* YGa4N5 (yttrium gallium nitride) (space group #166): PET-MAD-S 1.6 (machine-learned potential) lowest Γ-point phonon frequency excluding acoustic modes (imaginary reported as negative) 81.61 cm⁻¹
* Ta2O5 (tantalum pentoxide) (space group #65), uniaxial strain ε = +1.5% along [001]: BLYP computed smallest direct gap 2.661 eV [expt.: unstrained Ta2O5 (Amm2): band gap 4.0 eV (powder, diffuse reflectance)]
* ordered TlGaS0.25Se1.75 (space group #6), biaxially strained by +2% in the (001) plane: rev-vdW-DF2 longest S bond length in the first coordination shell 2.629 Å, strain component in the direction normal to (001) -1.657 %
* Be4TeS7 (space group F-43m): GGA-PBE formation energy -0.4 eV atom⁻¹
* ordered Mg0.5Zn0.5GeO3 (space group #146), biaxially strained by -2% in the (0001) plane: HSE06@PBE computed smallest direct gap 5.266 eV
* HCoSe2 (space group #63), pressure: 5 GPa: GGA-PBEsol density of states N(E) averaged over approximately E_F ± 0.2 eV 0.406 states/eV per atom
* Ni7Si4 (nickel silicide) (space group #187), biaxially strained by +0.5% in the (0001) plane: GGA-PBEsol unit-cell edge length a 3.840 Å, c-axis lattice parameter 9.668 Å, mass density 7.035 g cm⁻³, mean nearest-neighbor separation 2.292 Å, shortest Si nearest-neighbour distance 2.217 Å, longest Si bond length in the first coordination shell 2.534 Å
* ordered SnS0.125Se0.625Te0.25 (space group #6), in the unit cell of Ge8SSe5Te2: rev-vdW-DF2 density of states N(E) averaged over approximately E_F ± 0.4 eV 0.100 states/eV per atom